DFT results

Zr2LiON2 (I4/mmm) (spin-orbit: if heavy) was studied in phonons alone in r²SCAN, at 300 K, where its phonon-limited resistivity at 300 K equals 28.82 μΩ cm and its mean free path of electrons at 300 K in r2SCAN, with any correction for spin-orbit coupling equals 5.1 nm. Fe2CoNi5 (I4/mmm) was studied in phonons alone in PBEsol, with the spins held in order, at 300 K, where its phonon-limited resistivity at 300 K equals 2.05 μΩ cm and its phonon-limited mean free path of electrons at 300 K equals 68.0 nm. hexagonal Hf$_{3}$MgB$_{8}$ (P6/mmm, no. 191) (spin-orbit: if heavy) was studied in the Boltzmann equation for a metal (on r²SCAN's electron-phonon coupling, with PBEsol's spin-orbit correction), where its phonon-limited resistivity at 300 K equals 22.17 μΩ cm, its phonon-limited resistivity at 300 K along the best direction in r2SCAN, with any correction for spin-orbit coupling equals 20.20 μΩ cm, its ratio of the highest to the lowest resistivity by direction in r2SCAN, with any correction for spin-orbit coupling equals 1.15, its mean free path of electrons at 300 K in r2SCAN, with any correction for spin-orbit coupling equals 17.0 nm, its Drude lifetime of the electrons at 300 K in r2SCAN, with any correction for spin-orbit coupling equals 26.0 fs and its resistivity at 300 K of a square wire 8 nm wide in r2SCAN, with any correction for spin-orbit coupling equals 51.5 μΩ cm. orthorhombic Co$_{3}$Mn$_{2}$VGe$_{2}$P (Amm2, no. 38) was studied in phonons alone in PBEsol, with the spins held in order, at 300 K, where its phonon-limited resistivity at 300 K equals 104.54 μΩ cm and its phonon-limited mean free path of electrons at 300 K equals 2.8 nm. Within phonons alone in r²SCAN, at 300 K, WC-type VN (spin-orbit: if heavy) is found to have a phonon-limited resistivity at 300 K of 20.02 μΩ cm and a mean free path of electrons at 300 K in r2SCAN, with any correction for spin-orbit coupling of 38.4 nm. Experiment gives VN (Fm-3m) a resistivity of 85 μΩ cm (295 K, handbook value). orthorhombic Zn$_{2}$Cu (Cmcm, no. 63) (spin-orbit: if heavy) was studied in phonons alone in r²SCAN, at 300 K, where its phonon-limited resistivity at 300 K equals 4.02 μΩ cm and its mean free path of electrons at 300 K in r2SCAN, with any correction for spin-orbit coupling equals 20.2 nm. Within phonons alone in r²SCAN, at 300 K, rhombohedral TiMgSc$_{2}$B$_{4}$N$_{2}$ (R$\bar{3}$m, no. 166) (spin-orbit: if heavy) is found to have a phonon-limited resistivity at 300 K of 11.09 μΩ cm and a mean free path of electrons at 300 K in r2SCAN, with any correction for spin-orbit coupling of 32.9 nm. Within phonons alone in PBEsol, with the spins held in order, at 300 K, L12 Ni$_{3}$Co is found to have a phonon-limited resistivity at 300 K of 1.92 μΩ cm and a phonon-limited mean free path of electrons at 300 K of 68.8 nm. Within phonons alone in r²SCAN, at 300 K, rhombohedral Zn$_{12}$Cu$_{3}$Mg$_{2}$Ca$_{2}$ (R$\bar{3}$m, no. 166) (spin-orbit: if heavy) is found to have a phonon-limited resistivity at 300 K of 14.00 μΩ cm and a mean free path of electrons at 300 K in r2SCAN, with any correction for spin-orbit coupling of 11.4 nm. Within the Boltzmann equation for a metal (on r²SCAN's electron-phonon coupling, with PBEsol's spin-orbit correction), tetragonal AlZn$_{2}$Ta (P4/mmm, no. 123) (spin-orbit: if heavy) is found to have a phonon-limited resistivity at 300 K of 7.18 μΩ cm, a phonon-limited resistivity at 300 K along the best direction in r2SCAN, with any correction for spin-orbit coupling of 6.93 μΩ cm, a ratio of the highest to the lowest resistivity by direction in r2SCAN, with any correction for spin-orbit coupling of 1.12, a mean free path of electrons at 300 K in r2SCAN, with any correction for spin-orbit coupling of 24.4 nm, a Drude lifetime of the electrons at 300 K in r2SCAN, with any correction for spin-orbit coupling of 25.4 fs and a resistivity at 300 K of a square wire 8 nm wide in r2SCAN, with any correction for spin-orbit coupling of 27.5 μΩ cm. L12 Fe3Ga (Pm-3m) was studied in phonons alone in PBEsol, with the spins held in order, at 300 K, where its phonon-limited resistivity at 300 K equals 21.61 μΩ cm and its phonon-limited mean free path of electrons at 300 K equals 10.7 nm. Within phonons alone in PBEsol, with the spins held in order, at 300 K, tetragonal SnFeIr$_{2}$ (P4/mmm, no. 123) is found to have a phonon-limited resistivity at 300 K of 45.58 μΩ cm and a phonon-limited mean free path of electrons at 300 K of 11.7 nm. cubic Al$_{12}$MgSc$_{3}$ (Im$\bar{3}$m, no. 229) (spin-orbit: if heavy) was studied in phonons alone in r²SCAN, at 300 K, where its phonon-limited resistivity at 300 K equals 15.52 μΩ cm and its mean free path of electrons at 300 K in r2SCAN, with any correction for spin-orbit coupling equals 11.8 nm. Within phonons alone in PBEsol, with the spins held in order, at 300 K, orthorhombic PtNiCo (Imm2, no. 44) is found to have a phonon-limited resistivity at 300 K of 3.62 μΩ cm and a phonon-limited mean free path of electrons at 300 K of 42.3 nm. Within the Boltzmann equation for a metal (on r²SCAN's electron-phonon coupling, with PBEsol's spin-orbit correction), trigonal Hf$_{4}$B$_{2}$N$_{3}$ (P$\bar{3}$m1, no. 164) (spin-orbit: if heavy) is found to have a phonon-limited resistivity at 300 K of 23.25 μΩ cm, a phonon-limited resistivity at 300 K along the best direction in r2SCAN, with any correction for spin-orbit coupling of 21.85 μΩ cm, a ratio of the highest to the lowest resistivity by direction in r2SCAN, with any correction for spin-orbit coupling of 1.22, a mean free path of electrons at 300 K in r2SCAN, with any correction for spin-orbit coupling of 5.0 nm, a Drude lifetime of the electrons at 300 K in r2SCAN, with any correction for spin-orbit coupling of 5.4 fs and a resistivity at 300 K of a square wire 8 nm wide in r2SCAN, with any correction for spin-orbit coupling of 34.5 μΩ cm. Within the Boltzmann equation for a metal (on r²SCAN's electron-phonon coupling, with PBEsol's spin-orbit correction), cubic HgMg (Pm$\bar{3}$m, no. 221) (spin-orbit: if heavy) is found to have a phonon-limited resistivity at 300 K of 9.86 μΩ cm, a phonon-limited resistivity at 300 K along the best direction in r2SCAN, with any correction for spin-orbit coupling of 9.86 μΩ cm, a ratio of the highest to the lowest resistivity by direction in r2SCAN, with any correction for spin-orbit coupling of 1.00, a mean free path of electrons at 300 K in r2SCAN, with any correction for spin-orbit coupling of 9.5 nm, a Drude lifetime of the electrons at 300 K in r2SCAN, with any correction for spin-orbit coupling of 6.2 fs and a resistivity at 300 K of a square wire 8 nm wide in r2SCAN, with any correction for spin-orbit coupling of 17.3 μΩ cm. tetragonal MoV$_{4}$C$_{4}$ (I4/m, no. 87) (spin-orbit: if heavy) was studied in phonons alone in r²SCAN, at 300 K, where its phonon-limited resistivity at 300 K equals 41.20 μΩ cm and its mean free path of electrons at 300 K in r2SCAN, with any correction for spin-orbit coupling equals 3.7 nm. hexagonal Be$_{3}$Sc$_{4}$Si$_{5}$ (P$\bar{6}$m2, no. 187) (spin-orbit: if heavy) was studied in phonons alone in r²SCAN, at 300 K, where its phonon-limited resistivity at 300 K equals 17.40 μΩ cm and its mean free path of electrons at 300 K in r2SCAN, with any correction for spin-orbit coupling equals 10.8 nm. hexagonal Sn$_{3}$Lu$_{5}$O (P6$_{3}$/mcm, no. 193) (spin-orbit: if heavy) was studied in the Boltzmann equation for a metal (on r²SCAN's electron-phonon coupling, with PBEsol's spin-orbit correction), where its phonon-limited resistivity at 300 K equals 95.34 μΩ cm, its phonon-limited resistivity at 300 K along the best direction in r2SCAN, with any correction for spin-orbit coupling equals 68.02 μΩ cm, its ratio of the highest to the lowest resistivity by direction in r2SCAN, with any correction for spin-orbit coupling equals 1.75, its mean free path of electrons at 300 K equals 5.1 nm, its Drude lifetime of the electrons at 300 K in r2SCAN, with any correction for spin-orbit coupling equals 14.6 fs and its resistivity at 300 K of a square wire 8 nm wide in r2SCAN, with any correction for spin-orbit coupling equals 90.8 μΩ cm. rhombohedral CuNiFeGd (R3m, no. 160) was studied in phonons alone in PBEsol, with the spins held in order, at 300 K, where its phonon-limited resistivity at 300 K equals 73.89 μΩ cm and its phonon-limited mean free path of electrons at 300 K equals 6.4 nm. hexagonal BeZrGe (P6$_{3}$/mmc, no. 194) (spin-orbit: if heavy) was studied in phonons alone in r²SCAN, at 300 K, where its phonon-limited resistivity at 300 K equals 16.15 μΩ cm and its mean free path of electrons at 300 K in r2SCAN, with any correction for spin-orbit coupling equals 30.8 nm. Within phonons alone in PBEsol, with the spins held in order, at 300 K, tetragonal Ni$_{2}$CoFe (P4/mmm, no. 123) is found to have a phonon-limited resistivity at 300 K of 2.04 μΩ cm and a phonon-limited mean free path of electrons at 300 K of 69.1 nm. MnCoRhSi (F-43m) was studied in phonons alone in PBEsol, with the spins held in order, at 300 K, where its phonon-limited resistivity at 300 K equals 13.11 μΩ cm and its phonon-limited mean free path of electrons at 300 K equals 11.4 nm. Within the Boltzmann equation for a metal (on r²SCAN's electron-phonon coupling, with PBEsol's spin-orbit correction), Hf2CN (P4/mmm) (spin-orbit: if heavy) is found to have a phonon-limited resistivity at 300 K of 12.51 μΩ cm, a phonon-limited resistivity at 300 K along the best direction in r2SCAN, with any correction for spin-orbit coupling of 11.24 μΩ cm, a ratio of the highest to the lowest resistivity by direction in r2SCAN, with any correction for spin-orbit coupling of 1.18, a mean free path of electrons at 300 K in r2SCAN, with any correction for spin-orbit coupling of 9.5 nm, a Drude lifetime of the electrons at 300 K in r2SCAN, with any correction for spin-orbit coupling of 9.1 fs and a resistivity at 300 K of a square wire 8 nm wide in r2SCAN, with any correction for spin-orbit coupling of 18.4 μΩ cm.